crystal	space group	functional	theoretical VBM–CBM gap [eV]	lab value
C15H8Br2O3	P-1	HSE06 hybrid DFT	3.02	-
tetragonal Mg5ZnSn	P4/mmm, tetragonal	r2SCAN meta-GGA	0.00	-
hexagonal Ba3Mn2ZrO9	P6_3/mmc, hexagonal	HSE06 hybrid DFT	3.89	-
ReSeS	P-1	HSE06 hybrid DFT	1.61	ReSeS (alloy, P-1): optical gap = 1.39 eV (exciton peak in optical absorption)
tetragonal Hf2Fe5GeB2	P4/mbm, tetragonal	HSE06 hybrid DFT	0.00	-
tetragonal Ag2HgGeTe4	I-42m, tetragonal	HSE06 hybrid DFT	0.23	-
monoclinic Zr2Br3Cl3	Pm, monoclinic	HSE06 hybrid DFT	0.94	-
orthorhombic RbCu2I3	Cmcm, orthorhombic	HSE06 hybrid DFT	3.59	-
triclinic CaLaFeSbO6	P1, triclinic	HSE06 hybrid DFT	2.71	-
trigonal BaZnOSe	P3m1, trigonal	HSE06 hybrid DFT	2.95	-
orthorhombic LaY3In2	Pmc2_1, orthorhombic	r2SCAN meta-GGA	0.00	-
RbKCo2Br8	P1	HSE06 hybrid DFT	2.13	-